DFT results

Crystal  Space group  Case  Theory  Remark  Result  experiment
corundum-type In2O3(0001) slab  -  9.8-Å-thick slab  HSE06@PBE  -  E_vac − E_CBM 4.98 eV  In2O3 (Ia-3): electron affinity 4.3 eV
tetragonal SrC2  I4/mmm  neutral H interstitial, 24-atom cell  DFT (PBE)  -  maximum displacement of a host atom from its unrelaxed position 0.268 Å  -
CuAu-ordered CuGaSe2  -  Zn substitutional on Ga (Zn_Ga), sublattice concentration 1/8  r2SCAN meta-GGA  -  substitution energy E_sub -0.04 eV  -
InGaAlP3  Imm2  (010) surface, 8.0 Å film  PET-MAD-S 1.6 (machine-learned potential)  -  E_surf 0.84 J/m^2  -
Cu2S3Sn(010) slab  Cc, monoclinic  17.1-Å-thick slab  DFT (PBE)  doubtful: it includes the strain energy of another functional's geometry  E_surf 0.42 J/m^2  -
AlBN2  P3m1, trigonal  Sc substitutional on Al (Sc_Al) (site 1 of 2), 1 in every 8, with -2% equibiaxial strain parallel to (0001) in the ordered crystal's frame  PET-OMat-S (machine-learned potential)  -  substitution energy E_sub 1.89 eV  -
bcc Fe  Im-3m  (110) surface, 5.9 Å film  DFT (PBEsol)  -  E_vac − EF 5.02 eV  work function 5 eV (single crystal, (110) face, clean surface)
zinc-blende OZn  -  -  PET-OMAD-S+D3(BJ) (machine-learned potential)  -  Hill-averaged shear modulus GH 36.25 GPa; polycrystalline Young's modulus (Hill) 100.6 GPa; elastic modulus C11 173.4 GPa; elastic modulus C12 136.9 GPa; elastic modulus C44 57.25 GPa; polycrystalline Poisson's ratio ν (Hill average) 0.388  OZn (P63mc): shear modulus 45.6 GPa (polycrystal, 298 K), Young's modulus 129 GPa (approximate, value used for microwire), Poisson's ratio 0.351 (ceramic, 298 K, 0.5% porosity)
MoTa(100) slab  Cmmm, orthorhombic  6.4-Å-thick slab  DFT (PBEsol)  -  mean nearest-neighbour distance 2.632 Å; film thickness (nucleus to nucleus) 4.686 Å; minimum nearest-neighbour distance 2.614 Å  -
BGaSb2  R3m, rhombohedral  neutral Sb-on-Ga antisite defect (Sb_Ga), 28-atom supercell, referenced to the pure elements  revPBE  doubtful: it includes the strain energy of another functional's geometry  formation energy 2.41 eV  -
AlN4Sc2Y  R3m, rhombohedral  -  DFT-LDA  without LO-TO splitting  maximum zone-center phonon frequency (no LO-TO splitting) 676 cm-1  -
ScAl3O6  Cm  neutral Al vacancy (site 2 of 3), 30-atom cell  revPBE  -  cell spin magnetic moment 3 μB; largest single-site spin moment (m_max) 0.599 μB  -
CHfN2Ti2  P-3m1, trigonal  Bi substitutional on Ti (Bi_Ti), sublattice concentration 1/8  r2SCAN meta-GGA  -  unit-cell parameter a 3.170 Å; lattice constant c 7.692 Å; avg. dopant–NN distance (6 neighbors) 2.379 Å; volume change per atom 5.997 %  -
O8Pt3Sr2  R-3m, rhombohedral  -  SevenNet-0 (machine-learned potential)  -  cell volume per atom 14.7 A^3/atom  -
Bi2Sb4Se3Te6  -  2D form  HSE06 hybrid DFT  -  calculated largest energy gap near the Fermi level 1.064 eV; calculated occupied-unoccupied gap 1.064 eV  -
LiCrSi2O6  C2/c  -  r2SCAN+rVV10  -  largest single-site spin moment (m_max) 2.385 μB  LiCrSi2O6 (P21/c): ordered moment 2.06 μB (for Cr, by neutron diffraction)
AlGaO3(0001) slab  R-3, rhombohedral  17.9-Å-thick slab  DFT (PBE)  -  E_surf 0.92 J/m^2  -
MnTe(110) slab  Fm-3m, cubic  3.9-Å-thick slab  DFT (PBEsol)  not the ground state  magnetic moment per atom 2.35 μB per atom  -
TiNb2MoSi8  C222  neutral Nb vacancy, 24-atom cell  MS2  -  electronic DOS in a window of about ±0.4 eV centered on the Fermi energy 0.332 states/eV per atom  -
GaInO3  R32, rhombohedral  -  HSE06@PBE  -  calculated band gap 3.24 eV  GaInO3 (β-Ga2O3 type, C2/m): band gap 3.3 eV (approximate)
CeMn2Ge2  I4/mmm  neutral Ce-on-Mn antisite, 25-atom cell, from the pure elements  PET-OMat-S (machine-learned potential)  -  formation energy 1.96 eV  -
O4SiSn(010) slab  Cmmm, orthorhombic  16.1-Å-thick slab  DFT (PBE)  -  calculated band gap 1.49 eV  -
InNa5S4  P21/m, monoclinic  -  DFT (PBE)  -  calculated band gap 2.09 eV  -
B2 AuMg(110) slab  -  9.2-Å-thick slab  PBE+D3  doubtful: it includes the strain energy of another functional's geometry  E_surf 1.53 J/m^2  -
K2NiF4-type Ba2O4Pb(001) slab  -  20.1-Å-thick slab  DFT (PBE)  -  mean nearest-neighbour distance 2.329 Å; film thickness (nucleus to nucleus) 17.77 Å; minimum nearest-neighbour distance 2.154 Å  -
GaAlAs2  Cm  (010) surface, 8.0 Å film  DFT (PBEsol)  -  E_vac − E_CBM 4.21 eV  -
RbBSe3  P21/c  (010) surface, 6.1 Å film  SevenNet-l3i5 (machine-learned potential)  -  E_surf 0.06 J/m^2  -
CSnZr2 MAX phase  P63/mmc, hexagonal  -  DFT (PBE)  -  unit-cell parameter a 3.380 Å; lattice constant c 14.68 Å; crystallographic density Dx 7.159 g cm⁻³; mean nearest-neighbour distance 2.515 Å; minimum nearest-neighbour distance 2.315 Å  a = 3.358, c = 14.57 Å (211 MAX phase), density 7.2 g/cm³ (theoretical density from lattice parameters)
GeIrPd  P4/nmm, tetragonal  Ga substitutional on Ge (Ga_Ge), sublattice concentration 1/8  DFT (PBE)  -  electronic DOS in a window of about ±0.4 eV centered on the Fermi energy 0.717 states/eV per atom  -
hexagonal close-packed La(0001) slab  -  14.9-Å-thick slab  rev-vdW-DF2  -  E_vac − EF 3.38 eV  La (A3 (hexagonal), P63/mmc): work function 3.3 eV (thermionic emission)
GeSi2N4  P21/m  V substituting for Ge, 1 in 4  DFT (PBE)  -  largest single-site spin moment (m_max) 1.044 μB  -
monoclinic HNaO(010) slab  -  8.4-Å-thick slab  SCAN  doubtful: it includes the strain energy of another functional's geometry  E_surf 0.54 J/m^2  -